| compound | symmetry | case | theory | remark | volume [Å³/atom] | experimental value |
|---|---|---|---|---|---|---|
| KLaTi2O6 | Amm2 | ε_biax = +2% in the (001) plane | vdW-DF-C09 | - | 12 | - |
| K2NaCl3 | P3m1 | P3m1-type order, 33% pairs of dissimilar atoms | DFT (PBE) | - | 29 | - |
| BaZrO2 | R3m | uniaxially strained by -3% along [0001] | rev-vdW-DF2 | - | 20 | - |
| W2CrO9 | Cmmm | - | DFT (PBEsol) | - | 14 | - |
| Hg3Sn | C2/m | - | DFT (PBEsol) | - | 25 | - |
| NaMgSb | P4/nmm | - | revTPSS | - | 27 | volume = 27.57 Å³/atom (diffraction) |
| ordered Sn0.5Si0.5O2 | F-43m | at 2 GPa | rigid-ion Morse (force field) | - | 22 | - |
| MnNi2Ge2 | Cmcm | ε_biax = -3% in the (100) plane | PET-MAD-S 1.6 (machine-learned potential) | - | 13 | - |
| indium suboxide | Pn-3m | - | DFT (PBE) | - | 22 | - |
| WMoN2 | Imm2 | +2% uniaxial strain along [100] | r2SCAN meta-GGA | - | 10 | - |
| MnFePt6 | P4/mmm | - | DFT (PBEsol) | - | 14 | - |
| InGaO3 | Cm | - | PET-MAD-S 1.6 (machine-learned potential) | - | 12 | InGaO3 (P63/mmc): volume = 11.42 Å³/atom (diffraction) |
| TaW4 | Fmmm | - | EAM (force field) | - | 16 | - |
| Pb3HfTi2O9 | Pmm2 | - | DFT (PBEsol) | - | 13 | - |
| GeSi2 | C2/c | ε_biax = -1.2% in the (001) plane | GFN1-xTB (tight binding) | - | 22 | - |
| ordered InP0.5As0.5 | Pca21 | - | PBE+D3 | - | 25 | - |
| In2GaAlO6 | R3 | +1% biaxial strain in the (0001) plane | SevenNet-0 (machine-learned potential) | - | 11 | - |
| zinc telluride | P6422 | - | Stillinger-Weber (force field) | doubtful: it relaxed to a cell whose proportions differ from the given one's by over 8% | 27 | ZnTe (F-43m): volume = 28.22 Å³/atom (diffraction) |
| YAlO3 | Imma | - | r2SCAN meta-GGA | - | 10 | YAlO3 (P63/mmc): volume = 12.34 Å³/atom (diffraction) |
| ordered In0.5Sc0.5N | P3m1 | - | DFT-LDA | - | 14 | - |
| MgNiO2 | P-3m1 | - | rigid-ion Morse (force field) | - | 9 | - |
| GaAlBN3 | C2221 | - | MACE-MPA-0 (machine-learned potential) | - | 9 | - |
| ordered Hf0.5Zr0.5O2 | P-4m2 | ε_biax = +1.5% in the (001) plane | DFT (PBEsol) | - | 11 | - |
| NaNbS2 | P63/mmc | - | DFT (PBEsol) | - | 18 | volume = 17.81 Å³/atom (diffraction) |